DFT results

[DFT-PBE] delta-Al3Ni2 (P-3m1), at 2 GPa: density of states within about 0.2 eV of the Fermi level = 0.269 states/eV per atom
[DFT-PBEsol] WMoBSi (P3m1): bulk modulus = 256 GPa
[MACE-MPA-0 (machine-learned potential)] MoNb (Cmme): volume = 16.9 Å³ per atom
[WC] LiF (Fm-3m), -2% biaxial strain in the (111) plane: energy relative to the unstrained cell = 4.017 meV/atom, mean in-plane stress, positive in tension = -3.647 GPa
[MACE-MPA-0 (machine-learned potential)] AlB2-type YB2, +2% strain along [11-20], no Poisson relaxation (remark: without LO-TO splitting): highest zone-center phonon = 592 cm⁻¹
[DFT-r2SCAN] ordered Hf0.5Zr0.5C (P4/mmm): formation energy = -1.10 eV per atom
[DFT-PBEsol] TaWMoP3 (P3m1): lowest optical phonon at the zone centre (negative if imaginary) = 127.5 cm⁻¹, resistivity from phonons at 300 K (in the basal plane) = 21.05 μΩ cm, resistivity from phonons at 300 K (along c) = 13.57 μΩ cm, electron-phonon coupling constant λ = 0.319, electrons' mean free path at 300 K = 7.579 nm
[DFT-r2SCAN] NaN3 (R-3m), +3% uniaxial strain along [0001], other dimensions held: electron effective mass = 1.50 electron masses
[DFT-r2SCAN] L10 ZnPt (P4/mmm), 2.5 GPa: volume = 14.1 Å³ per atom; vs expt.: ZnPt (P4/mmm) at ambient pressure: volume 14.40 Å³/atom (diffraction)
[optB88-vdW] rock salt BaSe (Fm-3m), 6 GPa: hole mass (harmonic mean over directions) = 0.396 m_e
[HSE06@PBE] InAl2P2As (P3m1): calculated smallest direct gap = 2.465 eV
[PET-OMAD-S (machine-learned potential)] antifluorite Li2Te (Fm-3m): volume = 22.3 Å³ per atom; vs expt.: volume 22.93 Å³/atom (diffraction)
[DFT-r2SCAN] Sn6YLa (Fm-3m): calculated band gap = 0.00 eV
[DFT-PBE] ordered Mg0.5Cd0.5S (P3m1): volume = 24.5 Å³ per atom
[PW91] Li2F (P-3m1): density of states within about 0.2 eV of the Fermi level = 0.136 states/eV per atom
[DFT-PBEsol] alpha-CsCl, 1.5 GPa: shear modulus (Hill average) = 14.60 GPa, Young's modulus (Hill average) = 36.95 GPa, elastic constant C11 = 46.21 GPa, elastic constant C12 = 16.28 GPa, elastic constant C44 = 14.36 GPa; vs expt.: CsCl (CsCl structure, Pm-3m) at ambient pressure: C44 8 GPa (single crystal, 298 K, adiabatic, ultrasonic); CsCl (Pm-3m) at ambient pressure: shear modulus 10 GPa, Young's modulus 25 GPa, C11 36.706 GPa (300 K), C12 9.2 GPa (single crystal, 293 K, ultrasonic)